- Nb2SnC MAX phase (P63/mmc): PBEsol mass per unit volume 8.461 g/cm3, average nearest-neighbor distance 2.379 angstrom, unit-cell parameter a 3.231 angstrom, unit-cell parameter c 13.75 angstrom, average distance from the Sn site to its 12 nearest neighbors 3.096 angstrom [observed: density = 8.4 g/cm³ (theoretical density from lattice parameters), a = 3.227, c = 13.874 Å (synchrotron powder X-ray diffraction)]
- WGa2OF5 (I4mm): r2SCAN mass per unit volume 4.772 g/cm3, average nearest-neighbor distance 2.070 angstrom, unit-cell parameter a 5.730 angstrom, unit-cell parameter c 9.205 angstrom, average distance from the Ga site to its 12 nearest neighbors 3.027 angstrom
- cadmium cyanamide (I4̄2d): PBEsol mass per unit volume 3.778 g/cm3, average nearest-neighbor distance 1.471 angstrom, unit-cell parameter a 9.734 angstrom, unit-cell parameter c 5.657 angstrom, average distance from the Cd site to its 4 nearest neighbors 2.208 angstrom
- AlRu7 (Fm-3m): r2SCAN mass per unit volume 11.18 g/cm3, average nearest-neighbor distance 2.682 angstrom, unit-cell parameter a 7.586 angstrom, average distance from the Al site to its 12 nearest neighbors 2.682 angstrom
- B2 rhodium aluminide, +0.75% isotropic strain within the (001) plane: r2SCAN mass per unit volume 8.096 g/cm3, average nearest-neighbor distance 2.587 angstrom, shortest Rh–neighbor distance in the first coordination shell 2.587 angstrom, maximum distance from Rh to its first-shell neighbors 2.587 angstrom, out-of-plane strain ε_⊥ for the (001) orientation -0.586 % [observed: unstrained RhAl (Pm-3m): density = 8.1 g/cm³ (X-ray)]
- ordered Hf₀.₅Ti₀.₅Pt₅ (C2/m): r2SCAN mass per unit volume 19.38 g/cm3, average nearest-neighbor distance 2.737 angstrom, unit-cell parameter a 7.844 angstrom, cell length b 8.006 angstrom, unit-cell parameter c 6.256 angstrom, β (conventional cell) 108.2 deg
- O₆Te₂Zr (P3̄m1): r²SCAN+D3(BJ) mass per unit volume 4.837 g/cm3, average nearest-neighbor distance 1.875 angstrom, unit-cell parameter a 5.793 angstrom, average distance from the Te site to its 3 nearest neighbors 1.850 angstrom
- Nb₆FeAl₂ intermetallic (P6̄2m): r2SCAN mass per unit volume 7.304 g/cm3, average nearest-neighbor distance 2.625 angstrom, unit-cell parameter a 7.285 angstrom, unit-cell parameter c 3.300 angstrom, average distance from the Al site to its 9 nearest neighbors 2.759 angstrom
- bismuth ruthenium titanium oxide (Bi₃RuTi₂O₉) (C2/m): r2SCAN mass per unit volume 8.379 g/cm3, average nearest-neighbor distance 2.017 angstrom, unit-cell parameter a 5.981 angstrom, cell length b 5.464 angstrom, unit-cell parameter c 11.74 angstrom, β (conventional cell) 92.08 deg
- potassium indium fluoride (K₃InF₆) (I4/m): HSE06 mass per unit volume 3.150 g/cm3, average nearest-neighbor distance 2.260 angstrom, unit-cell parameter a 6.303 angstrom, unit-cell parameter c 9.185 angstrom, average distance from the In site to its 6 nearest neighbors 2.079 angstrom
- CoFe₂Ga₄Ir₄Ni₃Zr₂ (Fmm2): PBEsol mass per unit volume 12.10 g/cm3, average nearest-neighbor distance 2.551 angstrom, unit-cell parameter a 7.944 angstrom, cell length b 7.953 angstrom, unit-cell parameter c 13.70 angstrom, average distance from the Zr site to its 12 nearest neighbors 2.753 angstrom
- zinc selenate (I4₁/a), -0.75% [100] uniaxial strain: r²SCAN+D3(BJ) mass per unit volume 5.018 g/cm3, average nearest-neighbor distance 1.717 angstrom, shortest Zn–neighbor distance in the first coordination shell 1.999 angstrom, maximum distance from Zn to its first-shell neighbors 2.001 angstrom
- Ni₃AgCuIn₃ intermetallic (Pmm2): r2SCAN mass per unit volume 9.116 g/cm3, average nearest-neighbor distance 2.560 angstrom, unit-cell parameter a 3.257 angstrom, cell length b 5.890 angstrom, unit-cell parameter c 6.571 angstrom, average distance from the In site to its 12 nearest neighbors 2.945 angstrom
- DyAgCu₄ intermetallic (F4̄3m): PBEsol mass per unit volume 10.03 g/cm3, average nearest-neighbor distance 2.617 angstrom, unit-cell parameter a 7.030 angstrom, average distance from the Dy site to its 16 nearest neighbors 2.948 angstrom [observed: a = 7.112 Å (AuBe5 type, powder, X-ray diffraction)]
- ZrIr₂Pd intermetallic (P4/mmm): r2SCAN mass per unit volume 15.44 g/cm3, average nearest-neighbor distance 2.798 angstrom, unit-cell parameter a 3.999 angstrom, unit-cell parameter c 3.915 angstrom, average distance from the Pd site to its 12 nearest neighbors 2.808 angstrom
- niobium chromium boride (NbCr₂B₄) (Immm): r2SCAN mass per unit volume 6.526 g/cm3, average nearest-neighbor distance 1.974 angstrom, unit-cell parameter a 3.007 angstrom, cell length b 3.090 angstrom, unit-cell parameter c 13.15 angstrom, average distance from the Nb site to its 12 nearest neighbors 2.385 angstrom
- SrMgSn2Se4 (Imma), Imma order with 62% unlike pairs: r2SCAN mass per unit volume 5.153 g/cm3, average nearest-neighbor distance 2.937 angstrom, unit-cell parameter a 8.440 angstrom, cell length b 11.97 angstrom, unit-cell parameter c 8.487 angstrom
- radium oxide (F4̄3m): PBEsol mass per unit volume 7.266 g/cm3, average nearest-neighbor distance 2.619 angstrom, unit-cell parameter a 6.048 angstrom, minimum nearest-neighbour distance for Ra 2.619 angstrom
- Hf₃SeTe₂ (R32): PBEsol mass per unit volume 11.26 g/cm3, average nearest-neighbor distance 2.795 angstrom, unit-cell parameter a 6.271 angstrom, unit-cell parameter c 11.30 angstrom, average distance from the Hf site to its 6 nearest neighbors 2.816 angstrom
- Nb₂CrMn₃Ni₆ intermetallic (C2/m): PBEsol (remark: doubtful) mass per unit volume 8.870 g/cm3, average nearest-neighbor distance 2.481 angstrom, unit-cell parameter a 8.967 angstrom, cell length b 5.045 angstrom, unit-cell parameter c 6.251 angstrom, β (conventional cell) 92.18 deg
- ordered BaSi₀.₅Ge₀.₅Te₃ (P1̄), P1̄-type order, 100% pairs of dissimilar atoms: r2SCAN mass per unit volume 4.971 g/cm3, average nearest-neighbor distance 2.735 angstrom, unit-cell parameter a 9.692 angstrom, cell length b 9.820 angstrom, unit-cell parameter c 10.14 angstrom
- EuCo4As3 (P4/mmm): PBEsol mass per unit volume 8.601 g/cm3, average nearest-neighbor distance 2.382 angstrom, unit-cell parameter a 3.786 angstrom, unit-cell parameter c 8.249 angstrom, average distance from the As site to the atoms in its nearest-neighbour shell 2.296 angstrom
- Mg₃Pt₄Al intermetallic (I4/mmm): r2SCAN mass per unit volume 12.09 g/cm3, average nearest-neighbor distance 2.687 angstrom, unit-cell parameter a 4.149 angstrom, unit-cell parameter c 14.05 angstrom, average distance from the Pt site to its 14 nearest neighbors 2.894 angstrom
- lithium gallate (P6₃/mmc): r2SCAN mass per unit volume 4.173 g/cm3, average nearest-neighbor distance 1.826 angstrom, unit-cell parameter a 2.990 angstrom, unit-cell parameter c 11.17 angstrom, average distance from the Li site to its 2 nearest neighbors 1.765 angstrom [observed: LiGaO2 (orthorhombic, Pna21): density = 4.175 g/cm³]